Computed values

Task: estimate the DFT-PBE result for tetragonal VHf2N3 in I4/mmm (remark: doubtful).
Answer: volume per atom 11.1 Å3/atom

Task: estimate the SevenNet-l3i5 (machine-learned potential) result for monoclinic CuNa2F4 in P2_1/c.
Answer: volume per atom 12.8 Å3/atom
As measured, CuNa2F4 (P21/c) has a volume of 12.26 Å³/atom (diffraction).

Task: estimate the DFT-PBE result for orthorhombic WHfO5 in Pmn2_1 (-1% biaxial strain in the (010) plane).
Answer: volume per atom 14.3 Å3/atom

Q: What does SevenNet-l3i5+D3(BJ) (machine-learned potential) give for tetragonal Sn3ZnO4 in I4mm (-1% uniaxial strain along [001])?
A: The volume per atom is 17.2 Å3/atom.

Task: estimate the SevenNet-l3i5 (machine-learned potential) result for tetragonal IrCeKO4 in I4mm.
Answer: volume per atom 14.0 Å3/atom

Task: estimate the PET-OMat-S (machine-learned potential) result for smithsonite (ZnCO3) in R-3c (+3% biaxial strain in the (10-10) plane).
Answer: volume per atom 10.2 Å3/atom
Measurements on unstrained ZnCO3 (R-3c) find a volume of 9.39 Å³/atom (diffraction).

Task: estimate the PET-OMat-S (machine-learned potential) result for rhombohedral BiNi2Y2Sb in R3m.
Answer: volume per atom 22.0 Å3/atom

Q: What does DFT-PBE give for SnSi3Ge4 in Cm (Cm order with 38% unlike pairs)?
A: The volume per atom is 23.8 Å3/atom.

Q: What does SevenNet-0 (machine-learned potential) give for Sc5AlN6 in C2/m (+2% biaxial strain in the (001) plane)?
A: The volume per atom is 11.3 Å3/atom.

Q: What does PET-OMat-S+D3(BJ) (machine-learned potential) give for monoclinic SnGeSiN4 in Cm (+0.5% biaxial strain in the (001) plane)?
A: The volume per atom is 10.6 Å3/atom.

Q: What does PET-MAD-S 1.6 (machine-learned potential) give for trigonal Zn2MgO3 in P3m1 (+1.2% biaxial strain in the (0001) plane)?
A: The volume per atom is 11.9 Å3/atom.

Q: What does DFT-PBEsol give for Mo in Im-3m?
A: The volume per atom is 15.3 Å3/atom.
In experiments on it, the volume is 15.57 Å³/atom (diffraction).

Task: estimate the SevenNet-l3i5 (machine-learned potential) result for SnGe4Si in Imm2 (+2% biaxial strain in the (001) plane).
Answer: volume per atom 25.3 Å3/atom

Task: estimate the DFT-PBE result for tetragonal TiCuLi2NaSe4 in P-42m.
Answer: volume per atom 25.3 Å3/atom

Task: estimate the LAK result for orthorhombic ordered GaP0.75Sb0.25 in Amm2 (+0.5% uniaxial strain along [100]).
Answer: volume per atom 23.3 Å3/atom

Q: What does PBE+D3(BJ) give for rhombohedral HgPI in R3m?
A: The volume per atom is 30.6 Å3/atom.

Task: estimate the rev-vdW-DF2 result for t-Se.
Answer: volume per atom 25.6 Å3/atom
When Se (P3121) is measured, the volume is 27.10 Å³/atom (diffraction).

Task: estimate the PET-MAD-S 1.6 (machine-learned potential) result for orthorhombic TiScN2 in Pmmn (-1% uniaxial strain along [010]).
Answer: volume per atom 10.3 Å3/atom

Q: What does SCAN give for orthorhombic TiGeO4 in Cmmm?
A: The volume per atom is 9.9 Å3/atom.

Task: estimate the PET-OMat-S (machine-learned potential) result for HfTi3 in Pmmm.
Answer: volume per atom 18.6 Å3/atom

Task: estimate the MACE-MPA-0 (machine-learned potential) result for orthorhombic VNbO4 in Cmmm.
Answer: volume per atom 11.6 Å3/atom

Q: What does PET-MAD-S 1.6 (machine-learned potential) give for Si5GeN8 in Cc (-2.4% uniaxial strain along [100])?
A: The volume per atom is 10.6 Å3/atom.

Q: What does RPBE give for hexagonal Pd5La in P6/mmm?
A: The volume per atom is 19.3 Å3/atom.
Measurements on it find a volume of 17.97 Å³/atom (diffraction).

Q: What does DFT-PBE give for MnRh2Ti in Fm-3m?
A: The volume per atom is 14.5 Å3/atom.

Task: estimate the DFT-PBEsol result for Ba3ZrTi2O9 in Pmm2 (+1% uniaxial strain along [001]).
Answer: volume per atom 13.5 Å3/atom

Q: What does PET-MAD-S 1.6 (machine-learned potential) give for ScInN2 in C2/m (-1% biaxial strain in the (001) plane)?
A: The volume per atom is 11.8 Å3/atom.

Q: What does DFT-r2SCAN give for monoclinic CSi7 in Cm?
A: The volume per atom is 17.3 Å3/atom.

Q: What does DFT (LDA) give for trigonal ordered Sn0.25Si0.75 in P3m1 (+0.8% uniaxial strain along [11-20])?
A: The volume per atom is 23.0 Å3/atom.

Q: What does RPBE give for orthorhombic Cd7S2Se5 in Immm (Immm order with 29% unlike pairs)?
A: The volume per atom is 23.8 Å3/atom.

Q: What does PET-OMat-S (machine-learned potential) give for Ge3Si3N8 in C2 (+2.4% uniaxial strain along [100])?
A: The volume per atom is 10.8 Å3/atom.

Q: What does vdW-DF-C09 give for monoclinic Pt4S3Se3Te2 in Pm (+1.5% uniaxial strain along [100])?
A: The volume per atom is 20.7 Å3/atom.

Q: What does PET-OMat-S (machine-learned potential) give for cubic ordered Sn0.875Ge0.125 in P-43m?
A: The volume per atom is 35.1 Å3/atom.